{"compound": "ordered W0.25Mo0.75Te2", "space_group": "Imm2", "system": "(010) plane strained biaxially by +2%", "method": "r²SCAN+rVV10", "CBM effective mass [m0]": 0.78}
{"compound": "Te2Ta2O9", "space_group": "Fdd2", "method": "r2SCAN meta-GGA", "CBM effective mass [m0]": 0.91}
{"compound": "Ruddlesden–Popper Ti3La2Na2O10", "system": "at 2 GPa", "method": "DFT (PBEsol)", "CBM effective mass [m0]": 0.58}
{"compound": "SnZr3Ba4O12", "space_group": "P4/mmm", "system": "(001) plane strained biaxially by +2%", "method": "DFT (PBE)", "CBM effective mass [m0]": 0.59}
{"compound": "gallium oxide", "space_group": "R-3c", "system": "cell parameters taken from Sc2O3", "measured": "Ga2O3 (β, C2/m): electron mass 0.28 m_e (isotropic average, n-type, optical Hall effect)", "method": "DFT (PBEsol)", "CBM effective mass [m0]": 0.10}
{"compound": "ZrHf2S6", "system": "nanosheet", "method": "DFT (PBE)", "remark": "doubtful", "CBM effective mass [m0]": 0.45}
{"compound": "ordered Sn0.25Si0.25Ge0.5O2", "space_group": "P-1", "system": "(001) plane strained biaxially by +1%", "method": "MS2", "CBM effective mass [m0]": 0.25}
{"compound": "silver(III) oxide", "space_group": "Fdd2", "system": "ε_[001] = -1.5%, uniaxial", "method": "DFT (PBE)", "remark": "doubtful", "CBM effective mass [m0]": 0.90}
{"compound": "aluminum arsenide", "system": "at 3 GPa", "measured": "AlAs (zincblende, F-43m) at ambient pressure: electron mass 0.35 m_e (X minimum)", "method": "PBE+D3(BJ)", "CBM effective mass [m0]": 0.31}
{"compound": "hafnium tetrachloride", "space_group": "P2/c", "method": "GLLB-SC", "CBM effective mass [m0]": 2.61}
{"compound": "strontium aluminum niobate", "space_group": "P4/mmm", "system": "(100) in-plane biaxial strain of -3%, no out-of-plane cell relaxation", "method": "rSCAN", "remark": "doubtful", "CBM effective mass [m0]": 0.41}
{"compound": "PbHfCaSrO6", "space_group": "F-43m", "method": "r2SCAN meta-GGA", "CBM effective mass [m0]": 0.34}
{"compound": "ordered Ga0.25Al0.75N", "space_group": "Pm", "system": "-3% [100] uniaxial strain, lateral dimensions fixed", "method": "DFT (PBE)", "CBM effective mass [m0]": 0.28}
{"compound": "marcasite FeS2", "space_group": "Pnnm", "system": "-1% biaxial strain in the (001) plane", "method": "r2SCAN meta-GGA", "CBM effective mass [m0]": 1.57}
{"compound": "MgPbSeTe", "space_group": "P3m1", "method": "DFT (PBEsol)", "CBM effective mass [m0]": 0.38}
{"compound": "IGZO", "space_group": "R3m", "system": "(0001) in-plane biaxial strain of +1.5%, no out-of-plane cell relaxation", "measured": "unstrained InGaZnO4 (R-3m): electron mass 0.2 m_e (Seebeck coefficient against carrier density)", "method": "DFT (PBE)", "CBM effective mass [m0]": 0.17}
{"compound": "Zn3S2Se", "space_group": "I-4m2", "system": "(001) in-plane biaxial strain of -1.5%, no out-of-plane cell relaxation", "method": "GLLB-SC", "CBM effective mass [m0]": 0.17}
{"compound": "ordered Ge0.25Si0.75", "space_group": "Cm", "system": "ε_[001] = -1%, uniaxial", "method": "RPBE", "CBM effective mass [m0]": 0.27}
{"compound": "Al6PAs5", "space_group": "P3m1", "method": "DFT (PBE)", "remark": "doubtful", "CBM effective mass [m0]": 0.43}
{"compound": "cubic perovskite cesium magnesium fluoride", "system": "ε_[111] = -3%, uniaxial", "method": "r2SCAN meta-GGA", "CBM effective mass [m0]": 0.44}
{"compound": "LiHTaNbO6", "space_group": "R3", "method": "DFT (PBE)", "CBM effective mass [m0]": 1.54}
{"compound": "W2MoS6", "space_group": "Cm", "system": "+1.2% biaxial strain in the (001) plane", "method": "PBE+D3(BJ)", "remark": "doubtful", "CBM effective mass [m0]": 0.62}
{"compound": "Ge3Si3N8", "space_group": "Pm", "method": "DFT-LDA", "CBM effective mass [m0]": 0.39}
{"compound": "ordered InGa0.5Al0.5O3", "space_group": "P-6m2", "method": "DFT (PBEsol)", "CBM effective mass [m0]": 0.23}